{"formula": "Ca₅PdAg₄", "sg": "#123", "case": "ε = +1% along [100], all other strain components zero", "xc": "r2SCAN+SOC", "N(E) within ~0.2 eV of E_F [states/eV per atom]": 0.575, "energy difference ΔE with respect to the unstrained lattice [meV/atom]": 0.542, "σ (uniaxial, tension positive) [GPa]": 0.602}
{"formula": "YCuSi", "sg": "#194", "xc": "PET-OMat-S (machine-learned potential)", "G_Hill [GPa]": 59.25, "E_VRH [GPa]": 147.1, "stiffness matrix element C11 [GPa]": 200.4, "stiffness matrix element C12 [GPa]": 55.37, "stiffness matrix element C13 [GPa]": 65.07, "stiffness matrix element C33 [GPa]": 110.5}
{"formula": "hexagonal zinc telluride", "sg": "#186", "case": "(101̄0) plane strained biaxially by -2.4%", "xc": "bond-order (force field)", "volume [Å^3/atom]": 26.8, "experiment": "unstrained ZnTe (P63mc): volume = 27.59 Å³/atom (diffraction)"}
{"formula": "GeSc₂S₄", "sg": "#119", "xc": "DFT-PBEsol", "volume [Å^3/atom]": 19.9}
{"formula": "LiAl2", "sg": "Fm-3m", "xc": "HSEsol", "computed band gap [eV]": 0.00}
{"formula": "3R-tantalum carbosulfide", "sg": "#166", "case": "(0001) plane strained biaxially by +3%", "xc": "HSE06+D3(BJ)", "N(E) within ~0.2 eV of E_F [states/eV per atom]": 0.242, "energy difference ΔE with respect to the unstrained lattice [meV/atom]": 31.04, "⟨σ_∥⟩ (tension positive) [GPa]": 10.71}
{"formula": "MoRuGe", "sg": "#187", "xc": "MACE-MPA-0 (machine-learned potential)", "lowest zone-center optical phonon frequency (negative if imaginary) [cm-1]": 58.66}
{"formula": "LuPo (lutetium polonide)", "sg": "#194", "xc": "PET-MAD-S 1.6 (machine-learned potential)", "G_Hill [GPa]": 24.90, "E_VRH [GPa]": 64.01, "stiffness matrix element C11 [GPa]": 73.92, "stiffness matrix element C12 [GPa]": 33.13, "stiffness matrix element C13 [GPa]": 35.77, "stiffness matrix element C33 [GPa]": 93.17}
{"formula": "zinc blende Si₀.₅Ge₀.₅", "case": "ε_[001] = +2%, uniaxial", "xc": "rSCAN", "hole effective mass (harmonic mean over directions) [m0]": 0.152, "energy difference ΔE with respect to the unstrained lattice [meV/atom]": 3.248, "σ (uniaxial, tension positive) [GPa]": 2.485}
{"formula": "CoTl₂", "sg": "#70", "xc": "MACE-MPA-0 (machine-learned potential)", "ΔE_f [eV/atom]": 0.35}
{"formula": "RhCo6", "sg": "C2/m", "case": "+1% biaxial strain in the (001) plane", "xc": "PBEsol+DMFT", "largest paramagnetic-state d-shell local moment at long times [μ_B]": 0.912, "largest instantaneous d-electron local moment [μ_B]": 1.678, "quasi-particle mass in units of the bare band mass": 2.456}
{"formula": "Ba₃SrNb₂O₉", "sg": "#194", "case": "(0001) plane strained biaxially by +2%", "xc": "DFT-r2SCAN", "lattice parameter along the a axis [Å]": 6.142, "unit-cell parameter c [Å]": 15.62, "ρ [g/cm^3]": 5.399, "mean nearest-neighbour (NN) spacing [Å]": 2.168, "shortest Nb nearest-neighbour distance [Å]": 1.881, "longest Nb bond length in the first coordination shell [Å]": 1.881, "experiment": "unstrained Ba3SrNb2O9 (P63/mmc): a = 6.064, c = 15.38 Å (diffraction)"}
{"formula": "MoCoGaC", "sg": "P-3m1", "xc": "DFT-r2SCAN", "N(E) within ~0.2 eV of E_F [states/eV per atom]": 0.392}
{"formula": "ordered Mg₀.₂₅Zn₀.₇₅O", "sg": "#6", "case": "ε_[001] = -1.5%, uniaxial", "xc": "DFT-PBEsol", "remark": "without LO-TO splitting", "top zone-centre optical mode [cm-1]": 554}
{"formula": "In₃Ga₂AsSb₄", "sg": "#44", "xc": "PET-MAD-S 1.6 (machine-learned potential)", "volume [Å^3/atom]": 31.1}
{"formula": "MnGa₂SbO₈", "sg": "#65", "case": "at p = 15 GPa", "xc": "DFT-HSE06", "remark": "doubtful", "computed band gap [eV]": 0.26}
{"formula": "Ba₂NCl", "sg": "#166", "xc": "DFT-PBEsol", "remark": "doubtful: two programs disagree under PBEsol", "hole effective mass (harmonic mean over directions) [m0]": 1.563}
{"formula": "CaH2S2", "sg": "P-3m1", "xc": "r2SCAN+rVV10", "K_0 [GPa]": 21}
{"formula": "MgCd₃Zn₂S₆", "sg": "#156", "xc": "DFT-HSE06", "computed band gap [eV]": 2.51}
{"formula": "Cs₃SO₄H", "sg": "#215", "xc": "r2SCAN+rVV10", "electron effective mass [m0]": 0.52}
{"formula": "Be₂SnGeBi₄", "sg": "#82", "xc": "MACE-MPA-0 (machine-learned potential)", "G_Hill [GPa]": 12.56, "E_VRH [GPa]": 34.30, "stiffness matrix element C11 [GPa]": 55.17, "stiffness matrix element C12 [GPa]": 35.19, "stiffness matrix element C13 [GPa]": 36.11, "stiffness matrix element C33 [GPa]": 58.70}
{"formula": "Nb₂TiMo", "sg": "#123", "case": "ε = +1% along [001], all other strain components zero", "xc": "DFT (LDA)", "N(E) within ~0.2 eV of E_F [states/eV per atom]": 1.385, "avg. Fermi velocity v_F [10⁵ m/s]": 3.822}
{"formula": "C₃₂H₂₆N₂O₄", "sg": "#2", "xc": "rVV10", "K_0 [GPa]": 16}
{"formula": "Pd₂Ni₂Al", "sg": "#139", "xc": "DFT-PBEsol", "N(E) within ~0.2 eV of E_F [states/eV per atom]": 0.913, "spin polarisation of the electronic states near the Fermi level [%]": -49.91, "maximum spin magnetic moment on a single atom [μ_B]": 0.524}